When LuMn2AlAs (space group I4mm) is calculated with r²SCAN, the calculated E_gap is 0.0 eV. When GaP (space group R-3m) is calculated with PET-OMat-S+D3(BJ) (machine-learned potential), the volume per atom is 20 Å³/atom. Measurements on GaP (F-43m) find a volume of 20.24 Å³/atom (diffraction). When Al3P2As (space group P3m1) ([11-20], [1-100] shear strain component = +3.38%) is calculated with DFT-LDA, the conduction-band effective mass is 0.32 m_0. We ran SevenNet-0 (machine-learned potential) on Pb2SnSe3 (space group P-3m1) and found that its elastic stiffness c44 is 32.25 GPa, its Hill-averaged Poisson ratio is 0.310, its longitudinal acoustic velocity (polycrystalline average) is 3.031 km/s, its transverse wave speed cT in a polycrystalline solid is 1.592 km/s and its ΘD (elastic) is 171.8 K. When MgZn7O8 (space group C2/m) (ε_biax = +1% in the (001) plane, all other strains zero) is calculated with rigid-ion Morse (force field), the energy relative to the unstrained structure is 2.465 meV/atom and the mean in-plane stress (negative in compression) is 4.196 GPa. When ScCu2InO4 (space group P-3m1) (-3% biaxial strain in the (0001) plane, other dimensions held) is calculated with GGA-PBE, the calculated E_gap is 0.8 eV. We ran PET-MAD-S 1.6 (machine-learned potential) on WMoAl10 (space group P312) ([1-100] axis strained uniaxially by -0.5%) and found that its energy relative to the unstrained structure is 0.231 meV/atom and its σ (uniaxial, tension positive) is -1.019 GPa. We ran GGA-PBE on NiMoP2 (space group P63/mmc) ([0001] axis strained uniaxially by +1.2%) and found that its lowest ω_opt(Γ) (< 0 if imaginary) is 115.0 cm^-1. We ran rigid-ion Morse (force field) on MgZnO2 (space group C2/m) and found that its volume per atom is 9 Å³/atom. When AuAgZn2 (space group Fm-3m) is calculated with GGA-PBE, the electronic density of states near the Fermi level (within about 0.2 eV) is 0.235 states/eV per atom and the average band velocity magnitude at EF is 14.33 10⁵ m/s. We ran GGA-PBE on Al4SbAs3 (space group P-43m) (+1.5% uniaxial strain along [001]) and found that its mass density is 3.733 g/cm³, its ⟨dNN⟩ is 2.528 angstrom, its shortest As nearest-neighbour distance is 2.513 angstrom, its maximum first-shell As–neighbour separation r_max is 2.514 angstrom and its average Poisson strain is -0.472 %. We ran r²SCAN on ZrCo3B2 (space group P6/mmm) ([11-20] axis strained uniaxially by +1%) and found that its lowest ω_opt(Γ) (< 0 if imaginary) is 151.7 cm^-1. When a sheet of InS (-0.5% biaxial strain in its plane) is calculated with HSE06@PBE, the ionization potential is 6.2 eV. We ran PBE+D3(BJ) on B4N3As (space group Imm2) and found that its E_f is -0.2 eV/atom. When Ni8Ge3Si5 (space group Cm) is calculated with PET-OMat-S (machine-learned potential), the Voigt–Reuss–Hill shear modulus is 57.47 GPa and the Hill Young's modulus EH is 153.1 GPa. We ran DFT-LDA on NaAgIn2S4 (space group C2/m) and found that its orientationally averaged effective hole mass (harmonic average) is 0.839 m_0. When ZrTaSiGe (space group Pmm2) is calculated with GGA-PBE (remark: doubtful: it includes the strain energy of another functional's geometry), the E_f is -0.3 eV/atom. When Co8Ge5Si3 (space group R3) (pressurized to 6 GPa) is calculated with LAK, the calculated E_gap is 0.0 eV. We ran LDA+U on Pb3Ti2SnO9 (space group Pm) (remark: doubtful) and found that its orientationally averaged effective hole mass (harmonic average) is 0.593 m_0. We ran PW91 on Sb2Se8I (space group I422) and found that its electronic density of states near the Fermi level (within about 0.4 eV) is 0.419 states/eV per atom. When hexagonal Ag2O (space group P-3m1) (under biaxial strain of +3% in the (0001) plane) is calculated with LAK, the electronic density of states near the Fermi level (within about 0.2 eV) is 0.543 states/eV per atom, the average band velocity magnitude at EF is 3.260 10⁵ m/s, the energy relative to the unstrained structure is 4.032 meV/atom and the mean in-plane stress (negative in compression) is 1.129 GPa. We ran RPBE on CrFeHgZn (space group P4mm) (pressurized to 2 GPa) (remark: not the ground state; doubtful: it relaxed to a cell whose proportions differ from the given one's by over 8%) and found that its net magnetic moment μ is 1.6 Bohr magnetons per atom. When GeBi3SbTe7 (space group P3m1) (under biaxial strain of -1.2% in the (0001) plane) is calculated with GLLB-SC, the orientationally averaged effective hole mass (harmonic average) is 0.194 m_0. When CdI2 (space group R-3m) is calculated with r2SCAN+rVV10, the calculated E_gap is 2.7 eV. Experimentally, CdI2 (P63mc) has a band gap of 3.47 eV (an indirect gap, at an unstated temperature, from the absorption edge). We ran GGA-PBE on AgAuCd2Bi2 (space group R3m) (under biaxial strain of -0.5% in the (0001) plane) and found that its electronic density of states near the Fermi level (within about 0.2 eV) is 0.366 states/eV per atom, its energy relative to the unstrained structure is 0.279 meV/atom and its mean in-plane stress (negative in compression) is -0.286 GPa. We ran GGA-PBEsol on Pb3Sn (space group C2/m) (remark: without LO-TO splitting) and found that its highest-frequency Γ mode without LO–TO splitting is 95 cm^-1. We ran rigid-ion Morse (force field) on Cu2ZnSiO4 (space group P-3m1) and found that its volume per atom is 11 Å³/atom. When Nb2O5 (space group Pmmn) is calculated with r2SCAN+rVV10, the volume per atom is 14 Å³/atom. Experimentally, Nb2O5 (C2/c) has a volume of 11.91 Å³/atom (diffraction). We ran SevenNet-l3i5 (machine-learned potential) on InBN2 (space group C2/m) (remark: doubtful: it includes the strain energy of another functional's geometry) and found that its E_f is 0.0 eV/atom. We ran GFN1-xTB (tight binding) on InGaN2 (space group Cm) and found that its volume per atom is 15 Å³/atom. When Li2Zn2GaSb (space group R3m) is calculated with DFT-LDA, the unit cell dimension a is 4.348 angstrom, the unit-cell parameter c is 19.29 angstrom, the mass density is 5.301 g/cm³ and the ⟨dNN⟩ is 2.624 angstrom. When Ge5S4Se (space group I4/mmm) is calculated with SevenNet-0 (machine-learned potential) (remark: doubtful: it relaxed to a cell whose proportions differ from the given one's by over 8%), the volume per atom is 23 Å³/atom.